With DFT (PBEsol), we obtain for ScRhIrSi2 (P4/nmm) a computed E_gap of 0.00 eV.
With DFT (PBE), we obtain for CaBeSi (P63/mmc) a formation energy of -0.34 eV/atom.
With DFT (PBE), we obtain for ThRu3B2 (P6/mmm) a formation energy of -0.50 eV/atom.
With r2SCAN meta-GGA, we obtain for UW2Si2C (P4/mmm) a formation energy of -0.31 eV/atom.
Calculations on ThNiAl (P-62m) with r2SCAN meta-GGA yield a V/N of 19.3 Å³ per atom.
Calculations on YMgGeCl (P3m1) with r2SCAN meta-GGA yield a formation energy of -1.24 eV/atom.
Calculations on Nb2MoB6 (P6/mmm) with r2SCAN meta-GGA (remark: the magnetic order is undecided) yield an energy by which FM order is favored over the best competing order of -2 meV per magnetic atom.
With r2SCAN meta-GGA, we obtain for LiCaH3 (R-3c) a hydrogenic donor binding energy of 60.08 meV, an a_B* of a hydrogen-like donor of 6.8 Å and a static dielectric constant for point-charge screening of 17.5.
Calculations on Ni2IrPt2 (I4mm) with r2SCAN meta-GGA yield a crystal density of 17.43 g cm⁻³, an energy above the convex hull of competing phases of 61 meV/atom, an energy of cohesion of 5.60 eV/atom and a D(E_F) of 0.92 per eV per atom.
Calculations on WC/HfO2/SiO2 (t_HfO2 = 2.3 nm, t_SiO2 = 0.5 nm, O plane with 3 N) with VASP (PBE) yield a threshold voltage of 0.184 V, a log₁₀ of the gate dielectric leakage of -4.43 A/cm² and an effective metal work function of 4.39 eV.
With r2SCAN-D4, we obtain for SnHClBr(CH3) as modeled a lattice energy E_latt of 68.4 kJ mol⁻¹ and a volume occupied by one mole of 84.0 cm³/mol.
With r2SCAN meta-GGA, we obtain for W3ReSiP5 (Cm) a V/N of 15.2 Å³ per atom.
With DFT (PBEsol), we obtain for LaMgAlS4 (Ama2) a computed min. direct gap of 2.55 eV.
Calculations on LaMgI5 (Cmcm) with HSE06 hybrid DFT yield a computed min. direct gap of 2.77 eV.
With r2SCAN+rVV10, we obtain for a (110)-oriented surface of SrCaPt (F-43m) a workfunction of 2.76 eV.
With DFT (PBE), we obtain for L21 Au2HfIn a formation energy of -0.39 eV/atom.
Calculations on Mg2ZnAs2 (P3m1) with r2SCAN meta-GGA yield a crystal density of 4.37 g cm⁻³.
With r2SCAN+rVV10, we obtain for a (10-11)-oriented surface of YHTe (P-6m2) (remark: may be polar) a surface formation energy of 0.93 J/m².
With r2SCAN meta-GGA, we obtain for La2Pt2Pb (P4/mbm) a magnetization M of 0.00 μB/atom.
Calculations on YRu2 (Fd-3m) with r2SCAN meta-GGA (remark: the magnetic order is undecided) yield a max. atomic moment of 0.24 μ_B, a net magnetization of 0.08 T, a Fermi-level spin polarization magnitude of 42 % and an energy by which FM order is favored over the best competing order of 4 meV per magnetic atom.
Calculations on vacancy-ordered double perovskite rubidium hexabromoplatinate(IV) (Fm-3m) with r2SCAN+rVV10 yield a crystal density of 5.07 g cm⁻³, an energy above the convex hull of competing phases of -129 meV/atom and an energy of cohesion of 3.04 eV/atom.
Calculations on CsCoSn4 (I4/mcm) with DFT (PBE) yield a formation energy of -0.10 eV/atom.
Calculations on Eu2O2S (P-3m1) with r2SCAN meta-GGA yield an equilibrium crystal shape (ECS) elongation of 1.18, a flatness of the Wulff construction of 1, a surface energy weighted by Wulff facet area fractions of 0.72 J/m² and an E_f of a 5 nm nanoparticle of -2.727 eV/atom.
Calculations on Pr3PtP2 (Cmcm) with r2SCAN meta-GGA yield an energy above the convex hull of competing phases of 30 meV/atom and a D(E_F) of 0.38 per eV per atom.
With our DFT code (r2SCAN), we obtain for 10^16.65 cm⁻³ P-doped ZnTe from growth at 800 °C and anion share 0.2 a log10 of the free hole concentration p in cm⁻³ of 17.47, an acceptor ionization energy E_A of 0.0447 eV and a dopant supersaturation of -1.35 eV.
With DFT (PBE), we obtain for the (111) surface of LiPtGa2 (Fm-3m) a surface formation energy of 0.77 J/m².
With HSE06 hybrid DFT, we obtain for Rb3Cd2Br2F5 (I4/mmm) a computed E_gap of 4.49 eV.
With r2SCAN meta-GGA, we obtain for NiOsIr2 (I-4m2) a formation energy of 0.10 eV/atom.
With the Hubbard-I limit (on PBEsol, with multiplets scaled to measurement), we obtain for Li2Ce4N4S3 (R3m) a valency of the f-element ion within the Hubbard-I approximation of 4 and a valence-band-to-f charge-transfer energy in the Hubbard-I approximation of 0.7 eV.
With rev-vdW-DF2, we obtain for ZrSeS2 (P2_1/m) a formation energy of -1.27 eV/atom.
Calculations on PbFCl-type NdSeF with r2SCAN meta-GGA yield a modulus of elasticity in shear of 48 GPa and a Young's modulus E of 124 GPa.
Calculations on Tl3PaS4 (I-43m) with HSE06 hybrid DFT yield a computed E_gap of 1.58 eV.